* HgMg$_{2}$SeTe$_{2}$ (space group P3m1), in the Cd$_{2}$HgSeTe$_{2}$ lattice: SevenNet-0 (machine-learned potential) (remark: without LO-TO splitting) top optical phonon 235 cm⁻¹
* AgKCl$_{2}$ (space group P$\bar{3}$m1): PET-OMat-S (machine-learned potential) (remark: without LO-TO splitting) top optical phonon 168 cm⁻¹
* ordered PbS$_{0.5}$Se$_{0.5}$ (space group P4/nmm): r2SCAN+rVV10 (remark: without LO-TO splitting) top optical phonon 185 cm⁻¹
* MgSiO$_{3}$ (space group C2/m): r2SCAN+D3(BJ)-ATM (remark: without LO-TO splitting) top optical phonon 1055 cm⁻¹ [experimental value: MgSiO3 (R-3): highest zone-centre phonon = 802 cm⁻¹ (powder, 293 K, Raman spectroscopy)]
* Mo$_{2}$WZrS$_{8}$ (space group Pmm2): GFN1-xTB (tight binding) (remark: doubtful: it relaxed to a cell whose proportions differ from the given one's by over 8%; without LO-TO splitting) top optical phonon 402 cm⁻¹
* Ge$_{2}$Al$_{2}$Te$_{5}$ (space group P$\bar{3}$m1): LDA (remark: without LO-TO splitting) top optical phonon 294 cm⁻¹
* ZnCdSeTe (space group R3m): GGA-PBE (remark: without LO-TO splitting) top optical phonon 193 cm⁻¹
* 2H-AlCuO$_{2}$: r²SCAN (remark: without LO-TO splitting) top optical phonon 862 cm⁻¹ [experimental value: AlCuO2 (delafossite 3R, R-3m): highest zone-centre phonon = 773 cm⁻¹ (powder, 300 K, Raman spectroscopy)]